DFT results

F$_{7}$InLuSc (Amm2, no. 38)
functional: SG4
computed band gap: 4.0 eV

SrCaMgPSb (Cmc21), on the lattice of SrCaMgAsSb
functional: HSE06
computed band gap: 1.6 eV

CsLaTe$_{2}$ (R3m, no. 160)
functional: M05
computed band gap: 3.3 eV

magnesium acetylide (P4$_{2}$/mnm, no. 136), +1.6% (110) biaxial strain
functional: HSE06
computed band gap: 3.9 eV

NaIn2GaCl4 (P2/m)
functional: GW (G0W0 from r2SCAN)
computed band gap: 2.6 eV

PdSi$_{2}$ (I4/mcm, no. 140), lattice parameters set to CoSi$_{2}$ values
functional: HSEsol
computed band gap: 0.0 eV

C$_{2}$SiTi (P-4m2, no. 115), +2.4% uniaxial strain parallel to [100]
functional: HSE06
computed band gap: 1.8 eV

S$_{3}$SeTi$_{2}$ (Pm, no. 6)
functional: rVV10
computed band gap: 0.0 eV

lithium aluminum disulfide (I-42d, no. 122)
functional: rev-vdW-DF2
computed band gap: 3.6 eV

AgKRbSb (Ama2, no. 40)
functional: vdW-DF-cx
computed band gap: 1.3 eV

AuSbTe (C2/c, no. 15)
functional: B3PW91
computed band gap: 1.0 eV

C$_{2}$NbTa (R3m, no. 160)
functional: HSE06
computed band gap: 0.0 eV

Cd3Be2SeTe4 (I-4m2)
functional: r2SCAN+rVV10
computed band gap: 1.4 eV

CoSnCl4F2 (P-1)
functional: PBEsol
computed band gap: 0.2 eV

wurtzite boron phosphide, +3% uniaxial strain parallel to [11-20]
functional: GW (G0W0 from HSE06)
computed band gap: 1.6 eV
lab value: unstrained BP (zinc blende, F-43m): band gap 2.0 eV

InAl3N4 (Pm)
functional: WC
computed band gap: 2.2 eV

Ca3Al2O6 (I4/mmm)
functional: DD-RSH-CAM
computed band gap: 6.0 eV

Ca$_{2}$MgPd$_{2}$ (Immm, no. 71), +2.4% (001) biaxial strain, out-of-plane dimension fixed
functional: LDA
computed band gap: 0.0 eV

HfVN2 (Pmmn)
functional: PBEsol+DMFT
remark: not the ground state
computed band gap: 0.0 eV

F$_{6}$In$_{2}$MnZn (Fm-3m, no. 225), +2% (110) biaxial strain
functional: HSE06
computed band gap: 3.7 eV

Cd3Hg2Te5 (I-4m2)
functional: LDA+SOC
computed band gap: 0.0 eV

Hg$_{3}$MgO$_{4}$ (Cmmm, no. 65)
functional: HSE06
computed band gap: 0.0 eV

ZrTiPd (P4/nmm)
functional: BLYP
computed band gap: 0.0 eV

As$_{2}$BIn$_{2}$Sb (Imm2, no. 44)
functional: HISS+SOC
computed band gap: 1.0 eV

B2 CoGa (Pm-3m)
functional: r2SCAN+rVV10
computed band gap: 0.0 eV

r-boron nitride (R3m, no. 160)
functional: HSE06
computed band gap: 5.4 eV
lab value: optical gap 5.95 eV (3-layer polytype, 8 K, micro-photoluminescence)

CGe$_{2}$Mg$_{3}$N$_{6}$ (C2/m, no. 12)
functional: revPBE0
computed band gap: 3.4 eV

B$_{2}$BaO$_{6}$Zr (R-3, no. 148)
functional: HSE06
computed band gap: 6.2 eV

Fr2MnI2Cl4 (I4/mmm)
functional: HSE06
remark: doubtful: the cells may differ in a second way, such as a distortion that only some of them made, so their differences needn't come from the stated change
computed band gap: 0.6 eV

InGaO3 (Cmc21), +0.75% uniaxial strain along [100]
functional: r2SCAN+D4
computed band gap: 2.2 eV
lab value: unstrained InGaO3 (β-Ga2O3 type, C2/m): band gap 3.3 eV (approximate)

gamma-iron disilicide, +0.5% (111) biaxial strain
functional: HSE06
computed band gap: 0.0 eV
lab value: unstrained FeSi2 (β, Cmce): band gap 0.85 eV (direct)

As$_{3}$Ge$_{2}$Mg$_{2}$P (C2, no. 5)
functional: rev-vdW-DF2
computed band gap: 0.9 eV